Simulation summary

| formula | symmetry | system | functional | remark | result | experimental value |
|---|---|---|---|---|---|---|
| C16H12O2 | P21/c, #14 | - | r2SCAN+D3(BJ) | doubtful: the cell isn't fully relaxed | conduction-band effective mass 4.57 m_e | - |
| φ-In2Ag | I4/mcm, #140 | +1.5% uniaxial strain parallel to [110] | vdW-DF3-opt1 | - | electronic density of states near the Fermi level (within about 0.2 eV) 0.406 states/eV per atom | - |
| Mn2Fe3Co2 | Cm | - | PBEsol+DMFT | - | largest long-lived d-shell local moment in the paramagnetic state 2.047 μB; maximum instantaneous local moment of a d shell 2.739 μB | - |
| RuHfK2O6 | Fm-3m, #225 | - | r²SCAN | - | bulk modulus 179 GPa | - |
| ScCuSeTe | R3m, #160 | -4.5% uniaxial strain parallel to [11-20] | r²SCAN | - | lattice parameter along the a axis 4.362 Å; lattice parameter c 20.16 Å; calculated density 4.891 g/cc; mean distance to the closest neighbouring atom 2.562 Å; minimum first-shell coordination distance d_min of Se 2.536 Å; first-shell Se bond distance (max.) 2.644 Å | - |
| Ni2Ag6In | Immm | - | GGA-PBEsol | - | average volume per atom 15.6 Å^3/atom | - |
| Al5In3As3Sb5 | R3m, #160 | - | PET-OMat-S (machine-learned potential) | - | bulk modulus 48 GPa | - |
| RuNb2 | P-3m1, #164 | - | PET-OMat-S (machine-learned potential) | - | frequency of the lowest Γ-point optical mode (negative values denote imaginary frequencies) 157.6 cm^-1 | - |
| CaBaPH | P63mc, #186 | - | GGA-PBEsol | - | average volume per atom 25.6 Å^3/atom | - |
| Al2Cu3La | P6/mmm, #191 | - | PET-MAD-S 1.6 (machine-learned potential) | - | elastic tensor component C44 62.94 GPa; Voigt-Reuss-Hill Poisson ratio ν_VRH 0.293; polycrystalline longitudinal elastic wave velocity v_l 4.949 km s⁻¹; transverse sound velocity v_t of the polycrystalline aggregate 2.677 km s⁻¹; Debye characteristic temperature from elastic data 348.6 K | - |
| Kr | Fm-3m, #225 | - | rVV10 | - | conduction-band effective mass 0.42 m_e | Kr (solid, Fm-3m): electron mass 0.5 m_e (from Wannier series of methyl iodide impurity, impurity absorption spectra) |
| Cd3Ag3Mg2 | P-6m2, #187 | - | PET-OMAD-S (machine-learned potential) | - | bulk modulus 73 GPa | - |
| PdMoWV | P4/nmm, #129 | - | GGA-PBEsol | - | electronic density of states near the Fermi level (within about 0.4 eV) 0.714 states/eV per atom; configurational energy (I4mm ordering taken as zero) 40.81 meV per atom | - |
| Lu2O3 | Cmcm | -1% biaxial strain in the (010) plane | r²SCAN | - | lowest photon energy hν with α ≥ 10 μm⁻¹ 4.378 eV; reflectivity R(λ = 589 nm) 13.49 %; n at 589 nm 2.161; extinction coefficient at 589 nm 0.000; n at 193 nm 2.574; extinction coefficient at 193 nm 0.434 | unstrained Lu2O3 (Ia-3): refractive index 1.9349 (at 589 nm) |
| Sr3Y2Cu2O5Se2 | I4/mmm | on the lattice of Sr3Sc2Cu2O5Se2 | r²SCAN | - | hole conductivity effective mass (directional harmonic mean) 0.871 m_e | - |
| GaPtTi4 | I422, #97 | - | PET-OMAD-S (machine-learned potential) | - | elastic tensor component C44 44.14 GPa; Voigt-Reuss-Hill Poisson ratio ν_VRH 0.441 | - |
| Nb3P2 | P4/mbm, #127 | lattice parameters set to Nb3B2 values | r²SCAN | - | electronic density of states near the Fermi level (within about 0.2 eV) 0.509 states/eV per atom | - |
| C12H16CdN2Se8 | C2/m, #12 | - | HSE06+D3(BJ) | - | computed minimum vertical band gap 1.742 eV | - |
| BiInAu2 | P4/mmm, #123 | - | GGA-PBEsol | - | frequency of the lowest Γ-point optical mode (negative values denote imaginary frequencies) 20.75 cm^-1 | - |
| Au3Ag2MgLi | C2, #5 | - | GGA-PBEsol | - | heat of formation -0.24 eV per atom | - |
| Al4Ru5Nb | P4/mmm, #123 | at p = 6 GPa | r²SCAN | - | volume strain ε_V -2.482 % | - |
| V2ScO6 | C2/m, #12 | - | r²SCAN | - | net magnetization 0.11 μ_B/atom | - |
| Sr2SeI2 | R-3m, #166 | lattice parameters set to Sr2TeI2 values | BEEF-vdW | - | elastic tensor component C33 7.54 GPa; elastic tensor component C44 1.15 GPa; Voigt-Reuss-Hill Poisson ratio ν_VRH 0.260 | - |
| CrRbS2O8 | P-3, #147 | [0001], [1-100] shear strain component = +1.2% | GGA-PBEsol | - | largest single-site spin moment (m_max) 2.766 μB; energy relative to the unstrained structure 0.135 meV per atom; σ_shear 0.266 GPa | - |
| HfZr2CrC4 | P-1 | C2/m order | r²SCAN | - | average volume per atom 11.9 Å^3/atom | - |
| SrCsH3 | Pm-3m, #221 | +2% uniaxial strain parallel to [001] | GW (G0W0 from PBE) | - | computed electronic band gap 4.89 eV | - |
| AlInCl6 | C2, #5 | +0.5% uniaxial strain parallel to [100] | DD-PBE0 | - | lowest photon energy hν with α ≥ 10 μm⁻¹ 6.887 eV; reflectivity R(λ = 589 nm) 7.269 %; n at 589 nm 1.738; extinction coefficient at 589 nm 0.000; n at 193 nm 2.037; extinction coefficient at 193 nm 0.000 | - |
| Ni4VNb | Pmmn, #59 | - | HSE | doubtful: it includes the strain energy of another functional's geometry | heat of formation -0.15 eV per atom | - |
| CuAg2PO4 | P1, #1 | -0.8% uniaxial strain parallel to [001] | GGA-PBEsol | - | average volume per atom 12.4 Å^3/atom | - |
| AgY5Se8 | I-4, #82 | - | DFT-LDA | - | computed electronic band gap 1.50 eV | - |
| C6H8Br2N2Ni | P2/c, #13 | - | r2SCAN+rVV10 | - | calculated density 2.418 g/cc; mean distance to the closest neighbouring atom 1.271 Å; lattice parameter along the a axis 7.111 Å; lattice constant b 10.44 Å; lattice parameter c 6.873 Å; β (conventional cell) 118.4 degrees | - |
| D019 Fe3Ga | P63/mmc | spins parallel | mTASK | - | electronic density of states near the Fermi level (within about 0.2 eV) 0.595 states/eV per atom; spin polarization ratio near the Fermi energy -47.88 %; largest single-site spin moment (m_max) 2.656 μB | Fe3Ga (Fm-3m): ordered moment 2.5 μB (for Fe) |